First-principles data

With LDA, we obtain for Ge1 Sn1 (space group P-6m2, no. 187) a V/N of 27.2 Å3/atom.

Calculations on Ba2 Ca1 Nb1 O9 Sr1 Ta1 (space group P3m1, no. 156) with PBEsol yield a V/N of 15.2 Å3/atom.

With r2SCAN, we obtain for Ag1 Ca1 Cu1 Si2 (space group I-4m2, no. 119) (under 3 GPa pressure) a V/N of 17.1 Å3/atom.

With PBEsol, we obtain for Al2 In1 N3 (space group P-3m1, no. 164) (under 1.5 GPa pressure) a V/N of 9.6 Å3/atom.

Calculations on Cu1 S7 Y3 Zr1 (space group P6_3mc, no. 186) with PBEsol yield a V/N of 20.6 Å3/atom.

Calculations on Mo1 O8 Ta2 (space group Cmm2, no. 35) with AM05 yield a V/N of 13.8 Å3/atom.

With r2SCAN, we obtain for O4 Ta1 Ti1 (space group I4_1md, no. 109) a V/N of 11.3 Å3/atom.

Calculations on α-CO (space group P213) (at 1 GPa) with LDA yield a V/N of 14.6 Å3/atom.

Calculations on Hg1 Pb5 Se6 (space group C2/m, no. 12) with optPBE-vdW yield a V/N of 29.6 Å3/atom.

With HSE06, we obtain for In1 Mn1 (space group P6/mmm, no. 191) (uniaxial strain ε = -2% along [11-20]) a V/N of 22.5 Å3/atom.

With r²SCAN+D3(BJ), we obtain for Lu5 O9 Y1 (space group P31m, no. 157) a V/N of 12.7 Å3/atom.

With PET-OMat-S (machine-learned potential), we obtain for Al2WO6 (space group P-31m) a V/N of 9.7 Å3/atom.

Calculations on Ga4 In1 P4 Sb1 (space group R3m, no. 160) with PBEsol yield a V/N of 22.7 Å3/atom.

With PET-MAD-S 1.6 (machine-learned potential), we obtain for La1 N6 Y5 (space group C2/m, no. 12) a V/N of 15.3 Å3/atom.

With HSE06, we obtain for C1 Si7 (space group Pmm2, no. 25) (uniaxial strain ε = -1.6% along [100]) a V/N of 17.0 Å3/atom.

With SevenNet-0 (machine-learned potential), we obtain for Al2 N3 Sc1 (space group I-4m2, no. 119) a V/N of 11.9 Å3/atom.

With OFR2, we obtain for Mg1 S3 Se3 Zn5 (space group P3m1, no. 156) (biaxially strained by +1.2% in the (0001) plane) a V/N of 21.7 Å3/atom.

Calculations on Gd2 N1 (space group R-3m, no. 166) with PBEsol yield a V/N of 21.0 Å3/atom.

With PBEsol, we obtain for Bi1 Ca1 Na1 (space group F-43m, no. 216) a V/N of 34.2 Å3/atom.

With MACE-MPA-0 (machine-learned potential), we obtain for Hf1 Sn2 (space group Cmcm, no. 63) (biaxially strained by -0.75% in the (001) plane) a V/N of 22.4 Å3/atom.

With r2SCAN, we obtain for Al2PSb (space group Pmc21) (-1% biaxial strain in the (001) plane) a V/N of 24.3 Å3/atom.

With rVV10, we obtain for As1 Ge1 Se1 (space group Pnna, no. 52) (biaxially strained by -3% in the (001) plane) a V/N of 25.9 Å3/atom. When unstrained As1 Ge1 Se1 (Pnna) is measured, the volume is 24.94 Å³/atom (diffraction).

With r2SCAN, we obtain for Cu1 Pd2 V1 (space group P4/mmm, no. 123) a V/N of 13.6 Å3/atom.

Calculations on C3 Ca3 Se1 (space group Cmmm, no. 65) with MS1 yield a V/N of 21.6 Å3/atom.